When Bi4RuI2 (I4/m) is calculated with r²SCAN+rVV10, the formation energy from the elements is -0.2 eV/atom.
We ran a learned potential, which relaxed it where DFT didn't on CoW5Ti2 (P4/mmm) and found that its V (MLIP-relaxed) is 15.25 A^3/atom, its formation energy E_f from a purely MLIP-based relaxation is -0.094 eV/atom and its ML-potential energy above competing phases at the potential's own optimised structure is 36 meV/atom.
When Ir2NaSi2 (I4/mmm) is calculated with PBEsol with the coupling to phonons, the Sommerfeld constant γ is 8.25 mJ/(mol K²).
We ran DFT (PBEsol) on ScAs (P63/mmc) and found that its bulk resistivity at room temperature is 20 μΩ·cm. Experimentally, ScAs (Fm-3m) has a resistivity of 219 μΩ cm (powder, 300 K, four-lead).
When sulvanite-type NbCu3Se4 (temperature: 300) is calculated with Boltzmann equation in PET-OMAD (on a structure that the potential relaxed and DFT didn't), the average phonon thermal conductivity at 300 K from Boltzmann transport with an ML potential is 5.22 W m-1 K-1.
We ran DFT (r2SCAN) on HfZrPdH2 (I4mm) and found that its average volume per atom is 13 A^3/atom.
We ran perturbation theory (r²SCAN) on LiSrP (P63/mmc) (temperature: 600, bands: hse06, carriers: electrons, doping: 19) and found that its high-frequency dielectric constant used as input to AMSET is 7.0.
We ran PBEsol with the coupling to phonons on IrBaP (P213) and found that its Sommerfeld constant γ is 3.06 mJ/(mol K²).
We ran phonons alone in PBEsol, at 300 K on Pt2Nb (Immm) and found that its 300 K mean free path of conduction electrons is 9.2 nm.
We ran DFT (r2SCAN) on SrNaP (P-62m) and found that its calculated E_gap is 1.8 eV.
When BaBi2MgO6 (R3) is calculated with a calculation of effective masses (r²SCAN on HSE06's structure, without spin-orbit coupling), the average hole effective mass is 3.45 m0, the electron DOS mass is 1.02 m0, the minimum directional electron effective mass is 0.98 m0, the electron effective mass in the heaviest direction is 1.12 m0, the energy separation to the next conduction band at the CBM is 3.68 eV and the valence-band DOS effective mass is 10.13 m0.
We ran DFT (r2SCAN) on antiperovskite RhMn3N and found that its crystal density is 7.73 g/cm3, its energy relative to the most stable decomposition products is -28 meV/atom, its atomization energy per atom is 4.50 eV/atom and its total DOS at the Fermi energy is 0.39 per eV per atom.
When InLuNa2O4 (R-3m) is calculated with r²SCAN+rVV10, the formation energy from the elements is -2.5 eV/atom.
We ran DFT (r2SCAN) on Rb2Th2P3F (R-3m) and found that its magnetic moment per atom is 0.0 μB per atom.
We ran DFT (r2SCAN) on WZnO4 (P2/c) and found that its electron DOS mass is 1.54 m0, its minimum directional electron effective mass is 1.11 m0, its electron effective mass in the heaviest direction is 2.87 m0, its energy separation to the next conduction band at the CBM is 0.86 eV, its valence-band DOS effective mass is 6.84 m0 and its m_h* along the lightest direction is 1.67 m0.
We ran DD-r²SCANH with spin-orbit coupling on delafossite ScAgO2 and found that its calculated E_gap is 4.0 eV. Experimentally, ScAgO2 (R-3m) has an optical gap of 3.8 eV (powder, diffuse reflectance).
We ran DFT (r2SCAN) on Heusler Ru2NbGa (Fm-3m) and found that its bulk modulus B is 252 GPa.
We ran r²SCAN+rVV10 on Be2ZnCl6 (Ccce) and found that its calculated E_gap is 5.3 eV.
We ran DFT (r2SCAN) on NbKSe2 (P63/mmc) and found that its formation energy from the elements is -1.2 eV/atom.
We ran DFT (r2SCAN) on GaNaS2 (Pna21) and found that its average volume per atom is 23 A^3/atom.
We ran r²SCAN+D4 on NbHgO3 (P-1) and found that its formation energy from the elements is -2.1 eV/atom.
When RbMg2Ta3O10 (P4/mmm) is calculated with hybrid DFT (HSE06), the magnetic moment per atom is 0.0 μB per atom.
When WDyN2 (P63/mmc) is calculated with DFT (r2SCAN), the average volume per atom is 12 A^3/atom.
When spinel CdGa2O4 (Fd-3m) is calculated with Boltzmann equation in r²SCAN, the r2SCAN BTE coherent share of κ_lat at 300 K is 6 %, the average lattice thermal conductivity at 300 K (r2SCAN) is 11.12 W m-1 K-1, the lattice thermal conductivity anisotropy ratio κ_max/κ_min at 300 K (BTE, r2SCAN) is 1.00, the smallest eigenvalue of the κ_L tensor at 300 K (r2SCAN-BTE) is 11.12 W m-1 K-1 and the average relative linewidth ⟨Γ/ω⟩ at 300 K from the r2SCAN phonon Boltzmann equation is 2.1 %.
When PtBe2 (I4/mmm) is calculated with DFT (PBEsol), the formation energy from the elements is -0.5 eV/atom.
We ran DFT (r2SCAN) on Ta2B (I4/m) and found that its crystal density is 15.19 g/cm3, its energy relative to the most stable decomposition products is 24 meV/atom, its atomization energy per atom is 7.96 eV/atom and its total DOS at the Fermi energy is 0.45 per eV per atom. Experiment gives Ta2B (I4/mcm) a density of 15.24 g/cm³ (X-ray density).
When Cu4TlS3 (P4/mmm) is calculated with DFT (r2SCAN), the intrinsic (phonon-limited) resistivity along the easy transport direction at 300 K is 70.44 μΩ·cm.
When GaPdO2 (R-3m) is calculated with DFT (PBE), the crystal density is 7.37 g/cm3, the energy relative to the most stable decomposition products is 35 meV/atom, the atomization energy per atom is 4.36 eV/atom and the total DOS at the Fermi energy is 0.13 per eV per atom.
When Rb2CuRhCl6 (P-3m1) is calculated with r²SCAN+rVV10, the average volume per atom is 24 A^3/atom.
When ScCo2B2 (I4/mmm) is calculated with DFT (PBEsol), the bulk resistivity at room temperature is 9 μΩ·cm.
We ran PBEsol, quasi-harmonic to first order on Ga5Zn4Pd2Ca3 (Immm) and found that its direction-averaged linear CTE at 300 K from PBEsol is 19.7 ppm/°C, its average Grüneisen parameter at 300 K (PBEsol) is 1.87 and its α_V B_T (300 K, PBEsol) is 4.22 MPa/K.
When CsBH4 (P4/nmm) is calculated with DFT (r2SCAN), the crystal density is 2.81 g/cm3, the energy relative to the most stable decomposition products is -122 meV/atom and the atomization energy per atom is 3.16 eV/atom. As measured, CsBH4 (Fm-3m) has a density of 2.4 g/cm³.